DFT results

YTiPdCu (F-43m, No. 216) | GGA-PBEsol | frequency of the lowest Γ-point optical mode (negative values denote imaginary frequencies): 65.44 cm-1
MoPt2-type VPt2 (Immm, No. 71), -0.75% biaxial strain in the (010) plane | SG4 | frequency of the lowest Γ-point optical mode (negative values denote imaginary frequencies): 112.4 cm-1
Ti2TaAl3 (P2/m, No. 10) | MS1 | E_form: -0.37 eV per atom
Sr3Al2O6 (I4/mmm, No. 139) | TM | E_form: -3.02 eV per atom; vs measured: Sr3Al2O6 (Pa-3): formation enthalpy -3544.7 kJ/mol (298 K)
Ir4Ga3Si (P4/mmm, No. 123) | r²SCAN | near-Fermi-level density of states (DOS, window half-width ≈ 0.2 eV): 0.258 states/eV per atom
V5Ir (Cmmm, No. 65) | GGA-PBEsol | near-Fermi-level density of states (DOS, window half-width ≈ 0.2 eV): 0.772 states/eV per atom | Hill shear modulus: 90.88 GPa | E_VRH: 241.9 GPa | orientationally averaged unscreened plasma frequency: 5.322 eV | direction-averaged ρλ: 8.517 10⁻¹⁶ Ω m² | νH: 0.331
Mo4V2C3 (P31m, No. 157) | HISS | average volume per atom: 11.5 Å3/atom
Ti4GaC2Se (P-6m2, No. 187) | SevenNet-l3i5 (machine-learned potential) (remark: without LO-TO splitting) | highest phonon wavenumber at q = 0 (without LO–TO splitting): 537 cm-1
Bi2Ge2O7 (C2/m, No. 12), at 12 GPa | GGA-PBEsol (remark: without LO-TO splitting) | highest phonon wavenumber at q = 0 (without LO–TO splitting): 850 cm-1
ThNBr (P4/nmm), -1% biaxial strain in the (001) plane | HSE06 (remark: doubtful: it relaxed to a cell whose proportions differ from the given one's by over 8%) | theoretical direct band gap: 4.159 eV | elastic strain energy: 2.605 meV per atom | average of the two in-plane principal stresses (tension taken as positive): -1.740 GPa
Ga2Al2As3Sb (C2, No. 5) | HSE06 (remark: without LO-TO splitting) | highest phonon wavenumber at q = 0 (without LO–TO splitting): 356 cm-1
KAgF2 (P6_3/mmc, No. 194), +3% biaxial strain in the (11-20) plane, other dimensions held | r²SCAN | average nearest-neighbor distance ⟨dNN⟩: 2.568 Å | shortest F nearest-neighbour distance: 2.546 Å | longest F bond length in the first coordination shell: 3.006 Å
rock-salt GeC (Fm-3m) | HSE06 | theoretical band-gap energy: 0.00 eV
AgIn2NiSb2 (F222, No. 22) | HSE06 | near-Fermi-level density of states (DOS, window half-width ≈ 0.4 eV): 0.381 states/eV per atom
Mg3V2O8 (Cmce, No. 64), -1% biaxial strain in the (001) plane | r²SCAN | theoretical direct band gap: 3.760 eV; vs measured: unstrained Mg3V2O8 (Cmce): optical gap 3.85 eV (fundamental absorption boundary, optical absorption)
B2NP (P-4m2) | GLLB-SC | directionally averaged hole effective mass (harmonic mean): 0.334 m₀
Pt2CuAl (I4/mmm) | HSE06 | near-Fermi-level density of states (DOS, window half-width ≈ 0.2 eV): 0.183 states/eV per atom | average vF: 12.53 10⁵ m/s
Au4Zr2Se3S3 (Cm, No. 8) | r²SCAN (remark: doubtful) | one-third of the trace of the high-frequency dielectric tensor: 9.314 | n_avg (long-wavelength limit, mean over directions): 3.052
chalcopyrite CuGaSe2 (I-42d), +1.6% uniaxial strain along [100] | r²SCAN | average volume per atom: 21.9 Å3/atom; vs measured: unstrained CuGaSe2 (I-42d): volume 21.76 Å³/atom (293 K, diffraction)
Y2PdPtAu2Ag2 (C222, No. 21) | SG4 | average volume per atom: 18.1 Å3/atom
ScNbO4 (Pnc2, No. 30) | TASK (remark: doubtful) | directionally averaged hole effective mass (harmonic mean): 3.314 m₀
PtNi2Ge3 (P4/mmm, No. 123) | HSE06 (remark: without LO-TO splitting) | highest phonon wavenumber at q = 0 (without LO–TO splitting): 193 cm-1
Cs2TeN2 (R-3m, No. 166) | MACE-MPA-0 (machine-learned potential) | Hill shear modulus: 4.96 GPa | E_VRH: 13.63 GPa | c11: 27.83 GPa | c12: 16.77 GPa | c13: 12.42 GPa | c33: 23.74 GPa
SrBiBS4 (C2/m, No. 12), +2.4% biaxial strain in the (100) plane, other dimensions held | r²SCAN (remark: without LO-TO splitting) | highest phonon wavenumber at q = 0 (without LO–TO splitting): 891 cm-1
PbSnSSe (R3m), +2.4% biaxial strain in the (0001) plane | SOGGA | average volume per atom: 26.1 Å3/atom
Fr2MoCuI6 (Fm-3m, No. 225) | HSE06 (remark: not the ground state) | E_form: -0.91 eV per atom
TaNbWSi6 (Fmm2, No. 42) | HSE12s | theoretical band-gap energy: 0.00 eV
Y3Cu2Al (P4/mmm, No. 123) | SCAN | theoretical band-gap energy: 0.00 eV
YAuIn5 (P4/mmm) | GGA-PBEsol | average volume per atom: 23.8 Å3/atom
Mg3Hf3NiPd5 (Cmm2), at 16 GPa | r²SCAN (remark: doubtful: the k-mesh, or the interpolation on it, may be too coarse) | a-axis lattice constant: 4.344 Å | b: 13.03 Å | longest Mg bond length in the first coordination shell: 3.307 Å
Si7C (I-42m), at 5 GPa | HSE06 | theoretical band-gap energy: 0.93 eV
AgSc2AsSe2 (I-4m2, No. 119), +2% uniaxial strain along [100] | DD-r2SCANH | theoretical band-gap energy: 2.12 eV